First-principles data

[MACE-MPA-0+D3(BJ) (machine-learned potential)] PbAlBHfSe6 [R3]: bulk modulus K = 36 GPa
[DFT-HSE06] AgGaGeO4 [I-4]: computed band gap = 2.9 eV
[DFT-r2SCAN] ordered ZnSiP1.5Sb0.5 [C2] (remark: doubtful): mean electronic dielectric constant ε∞ = 10.86, directionally averaged long-wavelength refractive index = 3.296
[DFT-r2SCAN] TiNb5Sb2 [P-4m2]: cell volume per atom = 18 Å³/atom
[r²SCAN0] α-rhombohedral elemental boron, +2.25% strain applied along the [11-20] axis: computed lowest direct band-gap energy E_dir = 3.414 eV [lab value: B (amorphous): smallest direct gap = 1.38 eV (film, from spectral dependence of imaginary permittivity, optical constants)]
[PET-OMat-S (machine-learned potential)] ordered Sc0.4In0.2Al0.4N [C2/m]: G_VRH = 128.2 GPa, Young's modulus E in the Hill approximation = 313.1 GPa, Hill-averaged Poisson ratio = 0.221, longitudinal acoustic velocity (polycrystalline average) = 8.361 km/s, S-wave velocity of the polycrystalline material = 5.002 km/s, Debye temperature from elastic constants = 748.8 K
[DFT-r2SCAN] Cu2ZnGeS3Te [Cm], under +4.5% shear between [001] and [010]: strain energy = 4.959 meV atom⁻¹, tangential stress = 1.722 GPa
[DFT (LDA)] KLi2Bi [Pmmn] (remark: without LO-TO splitting): ω_max(Γ) = 387 cm^-1
[DFT-HSE06] Rb2ScInBr6 [R3], on the lattice of K2ScInBr6: computed lowest direct band-gap energy E_dir = 3.178 eV
[DFT-HSE06] Al4BSb5 [R3m]: cell volume per atom = 27 Å³/atom
[revPBE0] ordered Mg0.5Cd0.5Te [Cm]: cell volume per atom = 35 Å³/atom
[PET-OMAD-S (machine-learned potential)] copper indium selenide (CuInSe2) [R3m]: stiffness matrix element C44 = 13.49 GPa, Hill-averaged Poisson ratio = 0.346, longitudinal acoustic velocity (polycrystalline average) = 3.733 km/s, S-wave velocity of the polycrystalline material = 1.810 km/s, Debye temperature from elastic constants = 210.1 K [lab value: CuInSe2 (I-42d): Poisson's ratio = 0.35 (polycrystal, 295 K, from pulse-echo speeds of sound), longitudinal speed of sound = 4.143 km/s (polycrystal, 295 K, ultrasonic pulse-echo), Debye temperature = 243.7 K (polycrystal, from elastic constants, pulse-echo overlap sound velocities); CuInSe2 (diamond-like, I-42d): transverse speed of sound = 2.1 km/s (literature experiment)]
[DFT-r2SCAN] SrAg2Au [R3m]: resistivity ρ at 300 K = 14 micro-ohm cm
[rev-vdW-DF2] ordered In0.25Ga0.5Al0.25As [R3m] (remark: doubtful: it includes the strain energy of another functional's geometry): formation enthalpy = -0.3 eV atom⁻¹
[DFT-PBEsol] Sr2PtO4 [Cmmm], lattice parameters set to Ca2PtO4 values: computed lowest direct band-gap energy E_dir = 1.012 eV
[DFT (LDA)] barium fluosilicate (BaSiF6) [Fm-3m]: lowest zone-center optical phonon frequency (negative if imaginary) = -27.99 cm^-1, mean electronic dielectric constant ε∞ = 1.850, directionally averaged long-wavelength refractive index = 1.360, birefringence Δn (ne − no) = 0.000
[SevenNet-l3i5 (machine-learned potential)] YLuAl2O6 [R-3]: lowest zone-center optical phonon frequency (negative if imaginary) = 87.91 cm^-1
[PET-OMAD-S (machine-learned potential)] TaNbAg3 [Cmcm]: cell volume per atom = 17 Å³/atom
[DFT-PBEsol] In2S2Te [I41md] (remark: doubtful): hole eff. mass (directional harmonic avg.) = 2.186 m_e
[BEEF-vdW] N [P63/mmc], +4.5% uniaxial strain along [11-20]: computed band gap = 6.9 eV [lab value: N2 (Pa-3): optical gap = 8.5 eV (film, 6 K, VUV absorption)]
[PET-OMAD-S (machine-learned potential)] Pb3ZnSTe3 [R3m]: cell volume per atom = 29 Å³/atom
[r²SCAN+rVV10] Ge3Bi2S6 [R3m] (remark: without LO-TO splitting): ω_max(Γ) = 306 cm^-1
[DFT (LDA)] Pb2LaTaO6 [R-3]: effective mass of electrons = 0.45 m_e
[DFT-PBEsol] CaF2 [Fm-3m] (remark: doubtful: two programs disagree under PBEsol): average κL at 300 K = 9.535 W/(m K), κl,avg (300 K, no isotope scattering) = 9.582 W/(m K) [lab value: thermal conductivity = 9.71 W/(m K) (298 K)]